First-principles data

sulvanite Cu3VS4 [P-43m] was studied in r²SCAN+rVV10, where its rigidity modulus equals 29 GPa and its Young's modulus equals 72 GPa.

Within DFT-r2SCAN, Heusler Co2FeSn [Fm-3m] is found to have a rigidity modulus of 85 GPa and a Young's modulus of 221 GPa.

Within r²SCAN+rVV10, Cd<sub>4</sub>ZnTe<sub>5</sub> [I-4] is found to have a rigidity modulus of 15 GPa and a Young's modulus of 41 GPa.

Ba<sub>3</sub>NiO<sub>4</sub> [R-3] was studied in r²SCAN+U, where its rigidity modulus equals 34 GPa and its Young's modulus equals 90 GPa.

Ti<sub>5</sub>ZnGa<sub>3</sub> [P6<sub>3</sub>/mcm] was studied in DFT-r2SCAN, where its rigidity modulus equals 79 GPa and its Young's modulus equals 195 GPa.

mcbirneyite (Cu<sub>3</sub>V<sub>2</sub>O<sub>8</sub>) was studied in r²SCAN+U, where its rigidity modulus equals 34 GPa and its Young's modulus equals 90 GPa.

mawbyite (PbFe<sub>2</sub>(AsO<sub>4</sub>)<sub>2</sub>(OH)<sub>2</sub>) was studied in r²SCAN+U, where its rigidity modulus equals 46 GPa and its Young's modulus equals 120 GPa.

BaSb<sub>2</sub>Se<sub>4</sub> [P2<sub>1</sub>/c] was studied in DFT-r2SCAN, where its rigidity modulus equals 13 GPa and its Young's modulus equals 33 GPa.

Sr<sub>2</sub>LaIrO<sub>6</sub> [R-3] was studied in DFT-r2SCAN, where its rigidity modulus equals 40 GPa and its Young's modulus equals 108 GPa.

Hf4CoAg [P4/mmm] was studied in DFT-r2SCAN, where its rigidity modulus equals 63 GPa and its Young's modulus equals 163 GPa.

Within DFT-r2SCAN, Mn<sub>4</sub>Fe<sub>2</sub>Ga<sub>3</sub> [I4/mmm] is found to have a rigidity modulus of 39 GPa and a Young's modulus of 103 GPa.

Within DFT-r2SCAN, CuPdS<sub>2</sub> [P4<sub>2</sub>/mmc] is found to have a rigidity modulus of 17 GPa and a Young's modulus of 48 GPa.

CuMg<sub>2</sub>GaS<sub>4</sub> [I-4] was studied in DFT-r2SCAN, where its rigidity modulus equals 27 GPa and its Young's modulus equals 72 GPa.

Within DFT-r2SCAN, Na<sub>5</sub>IO<sub>6</sub> [C2/m] is found to have a rigidity modulus of 39 GPa and a Young's modulus of 95 GPa.

Within DFT-r2SCAN, ZnBeGe<sub>2</sub>N<sub>4</sub> [Pc] is found to have a rigidity modulus of 125.6 GPa and a Young's modulus of 310 GPa.

Cu<sub>3</sub>SiO<sub>4</sub> [P4/n] was studied in r²SCAN+U, where its rigidity modulus equals 39 GPa and its Young's modulus equals 107 GPa.

Al<sub>4</sub>TiO<sub>8</sub> [C2/m] was studied in DFT-r2SCAN, where its rigidity modulus equals 104 GPa and its Young's modulus equals 263 GPa.

Within r²SCAN+rVV10, BiInO<sub>3</sub> [Pnma] is found to have a rigidity modulus of 62 GPa and a Young's modulus of 164 GPa.

HfZn3Ga3 [P4/mmm] was studied in DFT-r2SCAN, where its rigidity modulus equals 32 GPa and its Young's modulus equals 85 GPa.

Within DFT-r2SCAN, Ag<sub>2</sub>GaBSe<sub>4</sub> [I-4] is found to have a rigidity modulus of 15 GPa and a Young's modulus of 43 GPa.

Within DFT-r2SCAN, La<sub>2</sub>Ni<sub>4</sub>AlSi<sub>3</sub> [P4mm] is found to have a rigidity modulus of 50 GPa and a Young's modulus of 131 GPa.

As measured, Fe (Im-3m) has a shear modulus of 82.2 GPa (averaged from the elastic constants by Kröner's method, at room temperature, by resonant ultrasound spectroscopy, on a single crystal) and a Young's modulus of 211 GPa (ferrite (bcc), 293 K, dynamic technique). bcc Fe was studied in DFT-r2SCAN, where its rigidity modulus equals 66 GPa and its Young's modulus equals 177 GPa.

Within DFT-r2SCAN, Li<sub>6</sub>MgNi<sub>7</sub>O<sub>16</sub> [P-1] is found to have a rigidity modulus of 65 GPa and a Young's modulus of 165 GPa.

Mn<sub>2</sub>ZnN [Cmcm] was studied in DFT-r2SCAN, where its rigidity modulus equals 76 GPa and its Young's modulus equals 184 GPa.